compound, space group, case, lab value, functional, remark, result
SbI3Cl8, P-1, -, "a = 7.09 Å (single crystal, single-crystal X-ray diffraction, on the paper's own axes)", r²SCAN+D3(BJ), -, lattice parameter a 7.077 angstrom; lattice parameter b 7.089 angstrom; lattice constant c 7.724 angstrom
NaBa3N, P63/mmc, "(11-20) surface, 16.7 Å film", -, PBEsol, -, D(E) averaged from about 0.2 eV below to about 0.2 eV above EF 0.822 states/eV per atom
PdTaNbS6, Cm, -, -, r²SCAN+D3(BJ), -, volume 19.3 A^3/atom
Ca4SeO3, Pm-3m, -, -, MACE-MPA-0 (machine-learned potential), -, compression modulus 86 GPa
GeSc2SeTeS2, Imm2, -, -, PET-OMAD-S (machine-learned potential), -, maximum phonon frequency at Γ (simulation cell) 281.8 cm^-1
TiNbN2, P-6m2, "(11-20) surface, 7.3 Å film", -, PBE, -, D(E) averaged from about 0.2 eV below to about 0.2 eV above EF 0.495 states/eV per atom; DOS spin polarization near EF 10.44 %; maximum site-projected spin moment 0.226 μB
zinc tungsten oxide, -, "(001) thin film, about 7 Å thick, with S for the outermost O", -, HSE06, -, theoretical Eg 2.77 eV
silver chromium diselenide, R3m, "Pb substituting for Ag, under +1% of biaxial strain in the (0001) plane, 1 in 7", -, AM05, -, net μ_spin per cell 22 μB; maximum site-projected spin moment 3.415 μB
Al2PAs, R3m, "(11-20) surface, 13.8 Å film", -, LDA, -, ionization potential 5.53 eV
tetragonal CsO2, I4/mmm, "(001) surface, 7.1 Å film", -, PBE, -, D(E) averaged from about 0.2 eV below to about 0.2 eV above EF 2.294 states/eV per atom
hcp K, P63/mmc, "(0001) surface, 7.8 Å film", "K (bcc, Im-3m): mean surface energy = 0.149 J/m²", PBE+D3(BJ), doubtful: it includes the strain energy of another functional's geometry, specific surface energy 0.14 J m-2
cuprite red copper oxide, -, "Cl substituting for O, 1 in 8", -, PBEsol, -, lattice parameter a 4.319 angstrom; avg. dopant–NN distance (4 neighbors) 2.159 angstrom; change in cell volume per atom 6.958 %
HfZrNbN3, P3m1, -, -, SevenNet-0 (machine-learned potential), -, VRH shear modulus G 84.47 GPa; Young's modulus (Voigt–Reuss–Hill average) 231.0 GPa; elastic stiffness c11 400.0 GPa; elastic stiffness c12 229.8 GPa; elastic stiffness c13 249.3 GPa; elastic stiffness c33 354.4 GPa
CdZnSe2, R3m, "(11-20) surface, 16.8 Å film", -, HSE06@PBE, -, electron affinity (EA) 4.30 eV
GeSi2C2Sn, P3m1, "(11-20) surface, 5.2 Å film", -, PBEsol, -, ionization potential 4.56 eV
Y3In2Ga3N8, Cm, -, -, PBEsol, -, ρ_calc 6.957 g/cm3; average nearest-neighbor distance 2.191 angstrom; lattice parameter a 21.21 angstrom; lattice parameter b 3.248 angstrom; lattice constant c 5.703 angstrom; β (conventional cell) 96.46 deg
Ni3Bi4, C2/m, "(001) surface, 5.4 Å film", -, MACE-MPA-0 (machine-learned potential), -, specific surface energy 0.24 J m-2
BiSb3Te6, Cm, "nanosheet, 1 layer", -, PET-OMAD-S+D3(BJ) (machine-learned potential), -, cleavage energy 0.77 J m-2
Os3Sn15O14, Cm, "neutral Sn monovacancy (site 5 of 11), 32-atom cell", -, r2SCAN, -, net μ_spin per cell 2 μB; maximum site-projected spin moment 0.322 μB
LiPd6Cd, P4/mmm, -, -, PBEsol, -, lattice parameter a 3.904 angstrom; lattice constant c 7.721 angstrom; ρ_calc 10.70 g/cm3; average nearest-neighbor distance 2.708 angstrom; average distance from Pd to its 12 nearest neighbors 2.750 angstrom
MoSSe, P6_3mc, "nanosheet, 1 layer", -, LDA, doubtful, hole effective mass (harmonic mean over directions) 0.643 mₑ
wurtzite SiGe, -, -, -, PBE, -, VRH shear modulus G 55.81 GPa; Young's modulus (Voigt–Reuss–Hill average) 133.8 GPa; elastic stiffness c11 157.6 GPa; elastic stiffness c12 39.08 GPa; elastic stiffness c13 23.64 GPa; elastic stiffness c33 179.1 GPa
Cd2Zn8S8TeSe, Pm, -, -, LDA, -, electron effective mass m* 0.12 mₑ
Sn2S2SeTe, P1, "As substituting for S (site 4 of 4), 1 in 8", -, optB88-vdW, -, D(E) averaged from about 0.4 eV below to about 0.4 eV above EF 0.268 states/eV per atom